First-principles data

TaRbB2O6 (Pmn21, No. 31) by PBE => density 4.37 g/cm³, cohesive energy 6.60 eV/atom
Mg2Cu2S3 (R-3m, No. 166) by r2SCAN => net magnetic moment 0.0 μB/atom
InTlBr2 (Pmma, No. 51) by HSE06 => theoretical least direct gap 2.07 eV
Al4CoCe (Pmma, No. 51) by r2SCAN => volume 18 Å³/atom
CsNaP3 (Fmmm) by HSEsol => volume 26 Å³/atom
CuMn(CO3)2 (P-1), element: Cu by PBEsol+U+V (U and V by linear response) => largest moment of an atom by PBEsol+U+V 4.24 μB
MnVO4 (Cm) by r2SCAN+U => theoretical band gap 0.7 eV
RbGd2AuO5 (P4/mbm) by PBE => volume 15 Å³/atom
ZnRh8 (I4/mmm, No. 139) by r2SCAN => volume 14 Å³/atom
CoOF (cobalt oxyfluoride) (Pmn21, No. 31) by r2SCANh => formation energy -1.8 eV/atom
Cu2NiMn2 (I4/mmm, No. 139), double counting: fixed, kelvin: 600 by PBEsol+DMFT at 600 K with a fixed double counting => magnetic ions' share of the states at the poorer edge of the gap by DMFT, taken as 0 if there is no gap or a wide band sets it 0.0 %
RuCoSr2O6 (C2/m, No. 12) by r2SCANh => band gap by r2SCANh 1.64 eV, excess of the least direct gap over the band gap by r2SCANh 0.04 eV
GaZn2CuPo4 (Pmn21, No. 31) by r2SCAN => formation energy -0.2 eV/atom
PON (I212121) by HSE06 => theoretical least direct gap 7.28 eV
ferruccite (sodium tetrafluoroborate) (Cmcm, No. 63) by G0W0 from r2SCAN => least direct gap by G0W0 from r2SCAN 14.30 eV, excess of the least direct gap over the band gap by G0W0 from r2SCAN 0.28 eV
AgTaF6 (silver hexafluorotantalate) (P42/mcm, No. 132) by HSE06 => formation energy -2.9 eV/atom
AlB2-type ytterbium disilicide by r2SCAN => bulk modulus 80 GPa
Na2GeTeO6 (P-31c, No. 163) by PBE => volume 13 Å³/atom; vs expt.: volume = 11.96 Å³/atom (diffraction)
BaS2O7 (barium pyrosulfate) (Cc, No. 9) by HSE06 => volume 14 Å³/atom
K4TeO5 (I4, No. 79) by r2SCAN+rVV10 => density 3.49 g/cm³, energy above competing phases -63 meV/atom, cohesive energy 3.70 eV/atom
ZnCN2 (zinc cyanamide) (I-42d, No. 122) by r2SCAN => theoretical band gap 3.9 eV; vs expt.: band gap = 4.32 eV (indirect gap)
IrPTe (P213, No. 198) by r2SCAN => net magnetic moment 0.0 μB/atom
Ca8YFe (P-3m1), double counting: fixed, kelvin: 600 by PBEsol+DMFT at 600 K with a fixed double counting, paramagnetic => paramagnet's gap by DMFT 0.0 eV, mass enhancement by DMFT 1.2, electronic heat capacity coefficient γ by DMFT, per formula unit 43.9 mJ/(mol K²), paramagnet's largest lasting local moment along one axis by DMFT 0.8 μB, largest instantaneous local moment along one axis by DMFT 1.91 μB
Ca2C3 (Fdd2) by r2SCAN => density 2.56 g/cm³, energy above competing phases 129 meV/atom, cohesive energy 5.55 eV/atom